1. ScSbSeTe₂, Br atom occupying a Se lattice site (BrSe) in a sheet, substitution level 1/4: HSE06 calculated widest gap near the Fermi level 1.479 eV, calculated gap between filled and empty levels 0.000 eV
2. In3AlO6 (P-6m2), neutral Al-on-In antisite (5-fold site), 30-atom cell: GW (G0W0 from r2SCAN) calculated widest gap near the Fermi level 2.942 eV, calculated gap between filled and empty levels 2.942 eV
3. Lu₂ScAlO₆ (#146), Hf atom occupying a Sc lattice site (HfSc), substitution level 1/4: RS-DDH calculated widest gap near the Fermi level 4.203 eV, calculated gap between filled and empty levels 2.189 eV, net spin moment of the cell 1 μB, largest spin moment on one atom 0.096 μB
4. Cd₂Hg₂ZnS₅ (#22), Ga atom occupying a Hg lattice site (GaHg), substitution level 1/6: LDA calculated widest gap near the Fermi level 0.295 eV, calculated gap between filled and empty levels 0.000 eV
5. orthorhombic perovskite zinc metagermanate, Ga atom occupying a Ge lattice site (GaGe), substitution level 1/8: HSE06 calculated widest gap near the Fermi level 3.709 eV, calculated gap between filled and empty levels 0.000 eV, net spin moment of the cell 1 μB, largest spin moment on one atom 0.104 μB
6. GaAl₇N₇As (#6), In atom occupying an Al lattice site (InAl) (site 1 of 7), substitution level 1/14: r2SCANh (remark: doubtful) calculated widest gap near the Fermi level 0.340 eV, calculated gap between filled and empty levels 0.340 eV
7. MgHOF (#62): HSE06+SOC calculated widest gap near the Fermi level 6.847 eV, calculated gap between filled and empty levels 6.847 eV
8. BSiPN4 (R3), neutral N vacancy (3-fold site), 56-atom cell: HLE17 (remark: doubtful) calculated widest gap near the Fermi level 1.828 eV
9. tetragonal lanthanum vanadate: HSE06 calculated widest gap near the Fermi level 4.677 eV, calculated gap between filled and empty levels 4.677 eV; vs experiment: LaVO4 (monoclinic monazite, P21/c): band gap 3.5 eV (powder)
10. Cs₃HSe₂O₈ phase III, K atom occupying a Cs lattice site (KCs) (9-fold site), substitution level 1/6: PBEsol+D3(BJ) (remark: doubtful: the cells may differ in a second way, such as a distortion that only some of them made, so their differences needn't come from the stated change) calculated widest gap near the Fermi level 3.789 eV, calculated gap between filled and empty levels 3.789 eV
11. GaAl6As6Sb (R3m), neutral Sb-on-As antisite (site 1 of 6), 42-atom cell: HSE06 calculated widest gap near the Fermi level 1.091 eV, calculated gap between filled and empty levels 1.091 eV
12. AgNCO (#63), Si atom occupying an O lattice site (SiO), doped with 12.5% silicon: LDA (remark: doubtful: the moment doesn't fit the electron count, so bands are partly filled on this k-mesh) calculated widest gap near the Fermi level 0.900 eV, calculated gap between filled and empty levels 0.000 eV; vs experiment: undoped AgNCO (Cmcm): optical gap 4.0 eV (optical)
13. Sn₃PtS₇Te (#160), Cr atom occupying a Pt lattice site (CrPt), substitution level 1/4: DD-r2SCANH (remark: doubtful: the k-mesh, or the interpolation on it, may be too coarse) calculated widest gap near the Fermi level 0.576 eV
14. RaCuB₂O₅ (#5): RS-DDH (remark: doubtful) calculated widest gap near the Fermi level 4.575 eV
15. Ag₃NbS₂Se₂ (#35), Mo atom occupying a Nb lattice site (MoNb), substitution level 1/4: DD-r2SCANH (remark: doubtful) calculated widest gap near the Fermi level 1.615 eV, calculated gap between filled and empty levels 1.615 eV
16. La₅YO₉ (#157), Ca atom occupying a La lattice site (CaLa) (7-fold site), substitution level 1/10: HSE06 calculated widest gap near the Fermi level 5.002 eV, net spin moment of the cell 1 μB, largest spin moment on one atom 0.178 μB